Computed values

| Compound | Space group | Theory | Remark | net spin moment [μ_B/atom] | experiment |
|---|---|---|---|---|---|
| FePd | Pm-3m, cubic | LDA | not the ground state | 1.65 | Fe0.5Pd0.5 (alloy, Fm-3m): saturation moment per atom 1.604 μB |
| CdCo4O5 | Cm | PBEsol | doubtful | 1.02 | - |